DFT results

compound, symmetry, case, method, result, measured
YAg16Ga8Al7Te32, I-4, -, HSEsol, computed bandgap 1.6 eV, -
SrAl2O4, Pnma, -, r2SCAN, volume 10 Å³/atom, SrAl2O4 (P21): volume = 13.71 Å³/atom (diffraction)
ZnC4H2O4·2H2O, P21/c, -, HSE06, computed smallest valence-to-conduction band separation at the same k-point 4.13 eV, -
Zr3Ti2Ga3, P63/mcm, -, r2SCAN+rVV10, bulk elastic modulus 120 GPa, -
Na2MnGeO4, Pc, -, r2SCAN+U, bulk elastic modulus 73 GPa, -
ZrMoP, P-62m, -, r2SCAN, bulk elastic modulus 206 GPa, -
AgGePS, Pca21, -, r2SCAN+rVV10, theoretical density 4.76 g cm⁻³; formation energy with respect to competing phases 11 meV atom⁻¹; cohesive energy E_c 3.63 eV atom⁻¹, -
Ag8Hg16AuIn7Se32, P1, -, r2SCAN+rVV10, volume 28 Å³/atom, -
Sc15VC8, P3m1, -, PBEsol, theoretical density 3.34 g cm⁻³; formation energy with respect to competing phases 63 meV atom⁻¹; Fermi-level density of states 0.86 per eV per atom, -
CuIn2AsTe2, I-4m2, (116) surface, r2SCAN+rVV10, surface energy γ 0.5 J m-2, -
SrCu2SiS4, P3121, -, HSE06, computed bandgap 3.3 eV, "band gap = 3.04 eV (powder, 295 K, diffuse reflectance)"
CsNiFeF6, Imma, -, r2SCAN+U, bulk elastic modulus 60 GPa, -
La6Ge3N2, I4/mmm, (101) surface, r2SCAN, surface energy γ 0.8 J m-2, -
CsTbS2, P63/mmc, -, rev-vdW-DF2, volume 29 Å³/atom, -
Ag2S3, Fdd2, -, r2SCAN+rVV10, formation energy 0.0 eV atom⁻¹, -
Cd4TeSeS2, I-42m, (102) surface, r2SCAN+rVV10, surface energy γ 0.5 J m-2, -